Simulation summary

| crystal | space group | system | functional | remark | result | experiment |
|---|---|---|---|---|---|---|
| Zr8AgAuGa2 | P422, No. 89 | - | r²SCAN | - | formation energy -0.4 eV/atom | - |
| SrLaAg2Sb2 | P-3m1, No. 164 | - | r²SCAN | - | ρ_calc 6.793 g cm⁻³; mean nearest-neighbour (NN) spacing 2.966 angstrom; a-axis lattice constant 4.733 angstrom; unit-cell parameter c 8.643 angstrom; Ag-site bond length averaged over the 3 nearest neighbours 2.742 angstrom | - |
| LiTaOsSi | F-43m, No. 216 | - | WC | - | CBM effective mass 0.33 mₑ | - |
| Sr2Pb2Ge2Sb3As | Cm, No. 8 | - | PBEsol | - | compression modulus 41 GPa | - |
| Mg3BN3 | P63/mmc, No. 194 | (0001)-plane biaxial strain: -1.5% | PBEsol | - | E_strain 4.135 meV per atom; mean in-plane normal stress in the tension-positive convention -3.547 GPa | - |
| Hf2Rh | P-3m1, No. 164 | - | HSE06 | - | formation energy -0.4 eV/atom | Hf2Rh (Fd-3m): formation enthalpy = -201 kJ/mol (give or take 0.016) |
| PdO2 | P-3m1, No. 164 | - | HSE06+D3(BJ) | - | theoretical minimum vertical band gap 2.844 eV | - |
| Be2Hg2Se3S | Pm, No. 6 | - | r²SCAN | doubtful | low-frequency dielectric constant 14 | - |